DFT results

CeIr2Pt2B4 (cerium iridium platinum boride) [P-4, tetragonal] was studied in DFT (r2SCAN), where its cell volume per atom equals 13.4 Å3/atom. KTaWO6 (potassium tantalum tungsten oxide) [R3, rhombohedral] (no spin) was studied in DFT (r2SCAN), where its cell volume per atom equals 16.8 Å3/atom. Sr2MnGaO5 (strontium manganese gallium oxide) [Cmc21, orthorhombic] was studied in DFT (r2SCAN), where its calculated smallest valence-to-conduction band separation at the same k-point equals 2.03 eV. Within r2SCAN+rVV10, TlAsS2 [P-1, triclinic] (no spin) is found to have a formation energy from the elements of -0.30 eV atom⁻¹. Within DFT (r2SCAN), Cm2O2(CN2) [P-3m1] is found to have a volumetric mass density of 8.79 g/cm³, a decomposition energy ΔEd (compound minus competing phases) of -76 meV/atom and an energy of cohesion of 6.53 eV atom⁻¹. LiSc2Al3 intermetallic [P-3m1, trigonal] was studied in DFT (PBE), where its cell volume per atom equals 18.5 Å3/atom. Cs2KRuF6 (cesium potassium ruthenium fluoride) [Fm-3m, cubic] was studied in DFT (r2SCAN), where its cell volume per atom equals 18.8 Å3/atom. Within DFT (r2SCAN), Pd(BF4)F [Cmcm, orthorhombic] is found to have a net spin moment of 0.00 μB per atom. AuCrS2 [R-3m] was studied in hybrid DFT (HSE06), where its calculated energy gap equals 1.86 eV. SbSeI [I41md, tetragonal] was studied in DFT (r2SCAN), where its formation energy from the elements equals -0.33 eV atom⁻¹. When SbSeI (Pnma) is measured, the formation enthalpy is -22.3 kcal/mol (vapour pressure measurement). CdMn2O3 [P-3m1] was studied in r2SCAN+U, where its net spin moment equals 0.00 μB per atom. Within r2SCAN+U, pyrite-type NiF2 is found to have a net spin moment of 0.00 μB per atom. Within r2SCAN+U, RaCrO4 (radium chromium oxide) [I41/amd, tetragonal] is found to have a volumetric mass density of 5.74 g/cm³. Within DFT (r2SCAN), spinel CdCr2S4 [Fd-3m] is found to have a largest local moment of 2.81 μ_B and a magnetic polarization J of 0.51 T. Measurements on it find an ordered moment of 3 μB (normal cubic spinel, single crystal, for Cr, 2 K, SQUID magnetometry) and a saturation moment per atom of 0.8286 μB (single crystal, 4.5 K, SQUID magnetometry at 1 T). Hf5B2O13 [C2, monoclinic] was studied in DFT (PBE), where its cell volume per atom equals 13.7 Å3/atom. Within AFQMC on cohesion (against r2SCAN), NaCaN (sodium calcium nitride) [F-43m, cubic] is found to have a cohesive energy correction ΔE_coh from AFQMC of -0.14 eV atom⁻¹. NaAu(IO3)4 [P1, triclinic] was studied in DFT (r2SCAN), where its cell volume per atom equals 15.7 Å3/atom. Experiment gives it a volume of 15.52 Å³/atom (293 K, diffraction). ScSn2NbO6 (scandium tin niobium oxide) [R3m, rhombohedral] was studied in DFT (r2SCAN), where its net spin moment equals 0.00 μB per atom. Within r2SCANh, NaAlS2 (sodium aluminum sulfide) [C2, monoclinic] is found to have a formation energy from the elements of -1.39 eV atom⁻¹. cubic spinel CoFe2O4 was studied in DFT (r2SCAN), where its volumetric mass density equals 5.29 g/cm³, its energy of cohesion equals 5.15 eV atom⁻¹ and its density of states at the Fermi level equals 0.272 per eV per atom. When CoFe2O4 (Fd-3m) is measured, the density is 5.3 g/cm³ (spinel). Within DFT (r2SCAN), NaLi2Bi intermetallic [Fm-3m, cubic] is found to have a volumetric mass density of 4.85 g/cm³, a decomposition energy ΔEd (compound minus competing phases) of -9 meV/atom and an energy of cohesion of 2.23 eV atom⁻¹. Li4LaAl8 intermetallic [I4/mmm, tetragonal] was studied in DFT (PBE), where its volumetric mass density equals 2.65 g/cm³, its decomposition energy ΔEd (compound minus competing phases) equals 28 meV/atom, its energy of cohesion equals 3.16 eV atom⁻¹ and its density of states at the Fermi level equals 0.47 per eV per atom. Ba2CaWO6 [C2/m] was studied in r2SCANh, where its formation energy from the elements equals -3.06 eV atom⁻¹. Zr6Os7Si5 (zirconium osmium silicide) [Imm2, orthorhombic] was studied in DFT (PBE), where its formation energy from the elements equals -0.75 eV atom⁻¹.